DFT (PBEsol) gives PbSn4SeTe4 (I4mm, #107) a computed min. direct gap of 0.227 eV.
r2SCAN+rVV10 predicts that AlB2N2P (Amm2, #38) (remark: doubtful) has a hole conductivity effective mass (directional harmonic mean) of 0.651 mₑ.
DFT (r2SCAN) gives Ba2PbGeO6 (P4/mmm, #123) a formation enthalpy of -2.15 eV atom⁻¹.
DFT (PBE) predicts that SrGeO3 (R32, #155) (pressure: 10 GPa) has a relative volume change of -6.869 %.
hybrid DFT (HSE06) predicts that Mo2Se3Te (P3m1, #156) (uniaxial [11-20] strain of -1.2%) has a computed bandgap energy of 1.01 eV. Measurements on Mo2Se3Te (alloy, P63/mmc) find an optical gap of 1.42 eV (1 layer, photoluminescence peak).
PET-OMat-S (machine-learned potential) gives HfZr3N4 (R-3m, #166) (uniaxial [0001] strain of -1.5%) a V/N of 11.9 Å3/atom.
DFT (PBE) predicts that W2MoGe3Si3 (Cm, #8) (uniaxial [001] strain of +1.5%) has a computed bandgap energy of 0.00 eV.
RPBE gives Na2TeO3 (Pma2) (+0.75% uniaxial strain along [100]) (remark: doubtful: it includes the strain energy of another functional's geometry) a strain energy of -2.159 meV/atom.
DFT (r2SCAN) gives SrTiNi2Zn (Amm2) (+1% biaxial strain in the (001) plane) a maximum distance from Sr to its first-shell neighbors of 3.345 angstrom and an εzz (z normal to the (001) plane) of -0.981 %.
MACE-MPA-0 (machine-learned potential) gives Ga4AsSb3 (Cm, #8) (pressure: 1.5 GPa) a V/N of 27.5 Å3/atom.
PW91 predicts that MgCu3O4 (P3m1, #156) (remark: doubtful: it includes the strain energy of another functional's geometry) has a formation enthalpy of -0.98 eV atom⁻¹.
GFN1-xTB (tight binding) gives W2MoS3Se3 (Cm, #8) ((001) in-plane biaxial strain of +1.6%) a strain energy of 3.598 meV/atom and a mean biaxial stress (tension positive) of 1.905 GPa.
PET-OMAD-S (machine-learned potential) gives SnGe3C4 (R-3m, #166) an E − E(Pm ordering) of 23.73 meV/atom.
DFT (r2SCAN) gives LaY (R-3m, #166) (remark: doubtful: it includes the strain energy of another functional's geometry) a formation enthalpy of 0.01 eV atom⁻¹.
HSE06@PBE gives alpha-Zn3P2 (P42/nmc) (+2% biaxial strain in the (001) plane) a computed min. direct gap of 0.563 eV. When unstrained Zn3P2 (P42/nmc) is measured, the band gap is 1.5 eV.
DFT (PBE) gives NiMo (P-6m2, #187) a mean density of states in a window of roughly ±0.2 eV centred on EF of 0.950 states/eV per atom and a mean Fermi velocity ⟨vF⟩ of 4.493 10⁵ m/s.
DFT (PBE) predicts that GaAl2BN4 (Pm, #6) has a conduction-band effective mass of 0.33 mₑ.
DFT (PBE) gives NaZnHCl2 (Pmmm, #47) (pressure: 10 GPa) a hole conductivity effective mass (directional harmonic mean) of 1.020 mₑ.
r2SCAN+rVV10 predicts that Ca2FeSbO6 (P2_1/m, #11) (pressure: 4.5 GPa) (remark: not the ground state) has a magnetization M of 0.50 μB per atom.
DFT (PBE) gives B82 Ni2In a formation enthalpy of -0.03 eV atom⁻¹.
DFT (PBEsol) gives HfPtSi2 (Pmn2_1, #31) (in the TiPtSi2 lattice) a mean nearest-neighbour distance of 2.494 angstrom and a Hf-site bond length averaged over the 10 nearest neighbours of 2.710 angstrom.
PBE+D3 predicts that trigonal Se (P3_221, #154) ((10-10) in-plane biaxial strain of -1.2%) has a strain energy of 1.343 meV/atom and a mean biaxial stress (tension positive) of -0.699 GPa.
DFT (PBEsol) gives Cd5Zn2SSe6 (R3m, #160) ((10-10) in-plane biaxial strain of +1.5%) an εzz (z normal to the (10-10) plane) of -1.557 %.
DFT (PBEsol) gives A15 Nb3Ge (Pm-3n, #223) ((110) in-plane biaxial strain of +2%) a computed bandgap energy of 0.00 eV. Experimentally, unstrained Nb3Ge (A15, Pm-3n) has a band gap of 0 eV (a metal, no gap).